Simulation summary

When NiSr2O4H2 (#63) is calculated with a learned potential, on a structure that the potential relaxed and DFT didn't, the equilibrium volume V0 from ML force field relaxation only (no DFT relaxation) is 11.74 Å3/atom, the E_f (MLIP energy and geometry, not DFT-relaxed) is -1.992 eV atom⁻¹ and the machine-learned force field energy above the hull of competing phases (MLFF-optimised geometry, not optimised by DFT) is 121 meV/atom.

When BeBaO2 (#122) is calculated with a learned potential, on a structure that the potential relaxed and DFT didn't, the equilibrium volume V0 from ML force field relaxation only (no DFT relaxation) is 12.41 Å3/atom, the E_f (MLIP energy and geometry, not DFT-relaxed) is -2.843 eV atom⁻¹ and the machine-learned force field energy above the hull of competing phases (MLFF-optimised geometry, not optimised by DFT) is 186 meV/atom.

When Ni3Ho5B (#62) is calculated with a learned potential, on a structure that the potential relaxed and DFT didn't, the equilibrium volume V0 from ML force field relaxation only (no DFT relaxation) is 19.77 Å3/atom, the E_f (MLIP energy and geometry, not DFT-relaxed) is -0.308 eV atom⁻¹ and the machine-learned force field energy above the hull of competing phases (MLFF-optimised geometry, not optimised by DFT) is 109 meV/atom.

When TiMnCl5 (#12) is calculated with a learned potential, on a structure that the potential relaxed and DFT didn't, the equilibrium volume V0 from ML force field relaxation only (no DFT relaxation) is 23.89 Å3/atom, the E_f (MLIP energy and geometry, not DFT-relaxed) is -1.745 eV atom⁻¹ and the machine-learned force field energy above the hull of competing phases (MLFF-optimised geometry, not optimised by DFT) is 47 meV/atom.

When TbAgIn (P63/mmc) is calculated with a learned potential, on a structure that the potential relaxed and DFT didn't, the equilibrium volume V0 from ML force field relaxation only (no DFT relaxation) is 22.88 Å3/atom, the E_f (MLIP energy and geometry, not DFT-relaxed) is -0.436 eV atom⁻¹ and the machine-learned force field energy above the hull of competing phases (MLFF-optimised geometry, not optimised by DFT) is 17 meV/atom.

When Sc2NiGe2 (P4/mbm) is calculated with a learned potential, on a structure that the potential relaxed and DFT didn't, the equilibrium volume V0 from ML force field relaxation only (no DFT relaxation) is 16.71 Å3/atom, the E_f (MLIP energy and geometry, not DFT-relaxed) is -0.771 eV atom⁻¹ and the machine-learned force field energy above the hull of competing phases (MLFF-optimised geometry, not optimised by DFT) is 83 meV/atom.

When MnCO3 (#15) is calculated with a learned potential, on a structure that the potential relaxed and DFT didn't, the equilibrium volume V0 from ML force field relaxation only (no DFT relaxation) is 10.60 Å3/atom, the E_f (MLIP energy and geometry, not DFT-relaxed) is -1.856 eV atom⁻¹ and the machine-learned force field energy above the hull of competing phases (MLFF-optimised geometry, not optimised by DFT) is 37 meV/atom. In experiments on MnCO3 (R-3c), the volume is 10.29 Å³/atom (295 K, diffraction) and the formation enthalpy is -218.2 kcal/mol.

We ran a learned potential, on a structure that the potential relaxed and DFT didn't on Na6Si2O7 (P-1) and found that its equilibrium volume V0 from ML force field relaxation only (no DFT relaxation) is 13.15 Å3/atom, its E_f (MLIP energy and geometry, not DFT-relaxed) is -2.443 eV atom⁻¹ and its machine-learned force field energy above the hull of competing phases (MLFF-optimised geometry, not optimised by DFT) is 56 meV/atom. In experiments on Na6Si2O7 (phase not stated), the formation enthalpy is -3583 kJ/mol (298 K).

When VTiCuBr6 (#84) is calculated with a learned potential, on a structure that the potential relaxed and DFT didn't, the equilibrium volume V0 from ML force field relaxation only (no DFT relaxation) is 28.33 Å3/atom, the E_f (MLIP energy and geometry, not DFT-relaxed) is -1.058 eV atom⁻¹ and the machine-learned force field energy above the hull of competing phases (MLFF-optimised geometry, not optimised by DFT) is 62 meV/atom.

We ran a learned potential, on a structure that the potential relaxed and DFT didn't on VCu2KO5 (#99) and found that its equilibrium volume V0 from ML force field relaxation only (no DFT relaxation) is 13.87 Å3/atom, its E_f (MLIP energy and geometry, not DFT-relaxed) is -1.557 eV atom⁻¹ and its machine-learned force field energy above the hull of competing phases (MLFF-optimised geometry, not optimised by DFT) is 141 meV/atom.

We ran a learned potential, on a structure that the potential relaxed and DFT didn't on VMgSiO4 (#74) and found that its equilibrium volume V0 from ML force field relaxation only (no DFT relaxation) is 9.57 Å3/atom, its E_f (MLIP energy and geometry, not DFT-relaxed) is -2.894 eV atom⁻¹ and its machine-learned force field energy above the hull of competing phases (MLFF-optimised geometry, not optimised by DFT) is 30 meV/atom.

We ran a learned potential, on a structure that the potential relaxed and DFT didn't on Ti2Si (#139) and found that its equilibrium volume V0 from ML force field relaxation only (no DFT relaxation) is 15.60 Å3/atom, its E_f (MLIP energy and geometry, not DFT-relaxed) is -0.567 eV atom⁻¹ and its machine-learned force field energy above the hull of competing phases (MLFF-optimised geometry, not optimised by DFT) is 82 meV/atom.

When Li6BN3 (R-3) is calculated with a learned potential, on a structure that the potential relaxed and DFT didn't, the equilibrium volume V0 from ML force field relaxation only (no DFT relaxation) is 8.81 Å3/atom, the E_f (MLIP energy and geometry, not DFT-relaxed) is -0.640 eV atom⁻¹ and the machine-learned force field energy above the hull of competing phases (MLFF-optimised geometry, not optimised by DFT) is 98 meV/atom.

When DyRh4Sn3 (Im-3m) is calculated with a learned potential, on a structure that the potential relaxed and DFT didn't, the equilibrium volume V0 from ML force field relaxation only (no DFT relaxation) is 17.06 Å3/atom, the E_f (MLIP energy and geometry, not DFT-relaxed) is -0.657 eV atom⁻¹ and the machine-learned force field energy above the hull of competing phases (MLFF-optimised geometry, not optimised by DFT) is 98 meV/atom.

When VMgSrN3 (#12) is calculated with a learned potential, on a structure that the potential relaxed and DFT didn't, the equilibrium volume V0 from ML force field relaxation only (no DFT relaxation) is 15.52 Å3/atom, the E_f (MLIP energy and geometry, not DFT-relaxed) is -0.861 eV atom⁻¹ and the machine-learned force field energy above the hull of competing phases (MLFF-optimised geometry, not optimised by DFT) is 214 meV/atom.

We ran a learned potential, on a structure that the potential relaxed and DFT didn't on BaBPH2 (#62) and found that its equilibrium volume V0 from ML force field relaxation only (no DFT relaxation) is 17.69 Å3/atom, its E_f (MLIP energy and geometry, not DFT-relaxed) is -0.528 eV atom⁻¹ and its machine-learned force field energy above the hull of competing phases (MLFF-optimised geometry, not optimised by DFT) is 143 meV/atom.

When LiIr2Ge (Fm-3m) is calculated with a learned potential, on a structure that the potential relaxed and DFT didn't, the equilibrium volume V0 from ML force field relaxation only (no DFT relaxation) is 12.59 Å3/atom, the E_f (MLIP energy and geometry, not DFT-relaxed) is -0.404 eV atom⁻¹ and the machine-learned force field energy above the hull of competing phases (MLFF-optimised geometry, not optimised by DFT) is -75 meV/atom.

We ran a learned potential, on a structure that the potential relaxed and DFT didn't on CrCs2S2 (#72) and found that its equilibrium volume V0 from ML force field relaxation only (no DFT relaxation) is 31.87 Å3/atom, its E_f (MLIP energy and geometry, not DFT-relaxed) is -1.090 eV atom⁻¹ and its machine-learned force field energy above the hull of competing phases (MLFF-optimised geometry, not optimised by DFT) is 6 meV/atom.

When BeCoSi (#62) is calculated with a learned potential, on a structure that the potential relaxed and DFT didn't, the equilibrium volume V0 from ML force field relaxation only (no DFT relaxation) is 9.81 Å3/atom, the E_f (MLIP energy and geometry, not DFT-relaxed) is -0.353 eV atom⁻¹ and the machine-learned force field energy above the hull of competing phases (MLFF-optimised geometry, not optimised by DFT) is 30 meV/atom.

When Cu2CO3Br2 (C2) is calculated with a learned potential, on a structure that the potential relaxed and DFT didn't, the equilibrium volume V0 from ML force field relaxation only (no DFT relaxation) is 15.67 Å3/atom, the E_f (MLIP energy and geometry, not DFT-relaxed) is -0.847 eV atom⁻¹ and the machine-learned force field energy above the hull of competing phases (MLFF-optimised geometry, not optimised by DFT) is 62 meV/atom.

When K8B48P14Te3 (#166) is calculated with a learned potential, on a structure that the potential relaxed and DFT didn't, the equilibrium volume V0 from ML force field relaxation only (no DFT relaxation) is 15.07 Å3/atom, the E_f (MLIP energy and geometry, not DFT-relaxed) is -0.402 eV atom⁻¹ and the machine-learned force field energy above the hull of competing phases (MLFF-optimised geometry, not optimised by DFT) is 61 meV/atom.

We ran a learned potential, on a structure that the potential relaxed and DFT didn't on Ga3IrTb11 (#225) and found that its equilibrium volume V0 from ML force field relaxation only (no DFT relaxation) is 26.13 Å3/atom, its E_f (MLIP energy and geometry, not DFT-relaxed) is -0.379 eV atom⁻¹ and its machine-learned force field energy above the hull of competing phases (MLFF-optimised geometry, not optimised by DFT) is 76 meV/atom.

When Ti2Rh4GaSb (P4/mmm) is calculated with a learned potential, on a structure that the potential relaxed and DFT didn't, the equilibrium volume V0 from ML force field relaxation only (no DFT relaxation) is 14.64 Å3/atom, the E_f (MLIP energy and geometry, not DFT-relaxed) is -0.832 eV atom⁻¹ and the machine-learned force field energy above the hull of competing phases (MLFF-optimised geometry, not optimised by DFT) is 27 meV/atom.

When Pt2Co5V (#139) is calculated with a learned potential, on a structure that the potential relaxed and DFT didn't, the equilibrium volume V0 from ML force field relaxation only (no DFT relaxation) is 12.18 Å3/atom, the E_f (MLIP energy and geometry, not DFT-relaxed) is -0.178 eV atom⁻¹ and the machine-learned force field energy above the hull of competing phases (MLFF-optimised geometry, not optimised by DFT) is 47 meV/atom.

When BeMgP (#189) is calculated with a learned potential, on a structure that the potential relaxed and DFT didn't, the equilibrium volume V0 from ML force field relaxation only (no DFT relaxation) is 13.76 Å3/atom, the E_f (MLIP energy and geometry, not DFT-relaxed) is -0.146 eV atom⁻¹ and the machine-learned force field energy above the hull of competing phases (MLFF-optimised geometry, not optimised by DFT) is 444 meV/atom.

When Fe3SrKO6 (#69) is calculated with a learned potential, on a structure that the potential relaxed and DFT didn't, the equilibrium volume V0 from ML force field relaxation only (no DFT relaxation) is 21.82 Å3/atom, the E_f (MLIP energy and geometry, not DFT-relaxed) is -1.939 eV atom⁻¹ and the machine-learned force field energy above the hull of competing phases (MLFF-optimised geometry, not optimised by DFT) is 129 meV/atom.

We ran a learned potential, on a structure that the potential relaxed and DFT didn't on Mn2PrAs3O12 (#143) and found that its equilibrium volume V0 from ML force field relaxation only (no DFT relaxation) is 11.00 Å3/atom, its E_f (MLIP energy and geometry, not DFT-relaxed) is -2.024 eV atom⁻¹ and its machine-learned force field energy above the hull of competing phases (MLFF-optimised geometry, not optimised by DFT) is 36 meV/atom.

When MnCuH2F6 (#14) is calculated with a learned potential, on a structure that the potential relaxed and DFT didn't, the equilibrium volume V0 from ML force field relaxation only (no DFT relaxation) is 11.64 Å3/atom, the E_f (MLIP energy and geometry, not DFT-relaxed) is -2.077 eV atom⁻¹ and the machine-learned force field energy above the hull of competing phases (MLFF-optimised geometry, not optimised by DFT) is 45 meV/atom.

When Ti4Ca3F22 (#3) is calculated with a learned potential, on a structure that the potential relaxed and DFT didn't, the equilibrium volume V0 from ML force field relaxation only (no DFT relaxation) is 16.14 Å3/atom, the E_f (MLIP energy and geometry, not DFT-relaxed) is -3.742 eV atom⁻¹ and the machine-learned force field energy above the hull of competing phases (MLFF-optimised geometry, not optimised by DFT) is 13 meV/atom.

We ran a learned potential, on a structure that the potential relaxed and DFT didn't on AlBO3 (#15) and found that its equilibrium volume V0 from ML force field relaxation only (no DFT relaxation) is 7.40 Å3/atom, its E_f (MLIP energy and geometry, not DFT-relaxed) is -3.081 eV atom⁻¹ and its machine-learned force field energy above the hull of competing phases (MLFF-optimised geometry, not optimised by DFT) is 40 meV/atom. In experiments on AlBO3 (R-3c), the volume is 7.91 Å³/atom (diffraction).

When Cu3ZnSiP7 (P-1) is calculated with a learned potential, on a structure that the potential relaxed and DFT didn't, the equilibrium volume V0 from ML force field relaxation only (no DFT relaxation) is 16.52 Å3/atom, the E_f (MLIP energy and geometry, not DFT-relaxed) is -0.140 eV atom⁻¹ and the machine-learned force field energy above the hull of competing phases (MLFF-optimised geometry, not optimised by DFT) is 82 meV/atom.

We ran a learned potential, on a structure that the potential relaxed and DFT didn't on Hg2Ca (#139) and found that its equilibrium volume V0 from ML force field relaxation only (no DFT relaxation) is 24.07 Å3/atom, its E_f (MLIP energy and geometry, not DFT-relaxed) is -0.519 eV atom⁻¹ and its machine-learned force field energy above the hull of competing phases (MLFF-optimised geometry, not optimised by DFT) is 41 meV/atom. Experimentally, Hg2Ca (phase not stated) has a formation enthalpy of -169 kJ/mol (298 K, Knudsen effusion mass spectrometry).